With HSE06, we obtain for Cs<sub>4</sub>IrS<sub>4</sub> (No. 12) (remark: not the ground state) a formation energy from the elements of -0.83 eV per atom.
With PET-OMAD-S (machine-learned potential), we obtain for In<sub>5</sub>NP<sub>2</sub>As<sub>2</sub> (No. 160) a formation energy from the elements of -0.04 eV per atom.
With LDA, we obtain for aluminium vanadate (AlVO<sub>4</sub>) (No. 63) (remark: doubtful: it includes the strain energy of another functional's geometry) a formation energy from the elements of -2.99 eV per atom.
Calculations on RbPbIBr<sub>2</sub> (No. 36) with PET-OMat-S (machine-learned potential) yield a formation energy from the elements of -1.33 eV per atom.
Calculations on Pd2PtZn2O8 (C2/m) with PBEsol yield a formation energy from the elements of -0.76 eV per atom.
With PET-MAD-S 1.6 (machine-learned potential), we obtain for SbAlPAs (No. 109) a formation energy from the elements of -0.05 eV per atom.
With HSE06, we obtain for Sn<sub>3</sub>Sc<sub>2</sub>Se<sub>6</sub> (No. 162) (remark: doubtful: it includes the strain energy of another functional's geometry) a formation energy from the elements of -1.04 eV per atom.
With r²SCAN, we obtain for IrGe (No. 216) a formation energy from the elements of 0.15 eV per atom. In the lab, IrGe (Pnma) shows a formation enthalpy of -66.2 kJ/mol (by direct synthesis calorimetry).
With PBEsol, we obtain for VRe<sub>7</sub> (No. 123) a formation energy from the elements of 0.12 eV per atom.
With r²SCAN+SOC, we obtain for Mo<sub>4</sub>C<sub>3</sub> (No. 166) a formation energy from the elements of 0.00 eV per atom.
With WC, we obtain for TiVGe (No. 139) (remark: doubtful: it includes the strain energy of another functional's geometry) a formation energy from the elements of -0.61 eV per atom.
Calculations on HfMgTi<sub>2</sub>P<sub>2</sub> (No. 107) with revTPSS (remark: doubtful: it includes the strain energy of another functional's geometry) yield a formation energy from the elements of -0.87 eV per atom.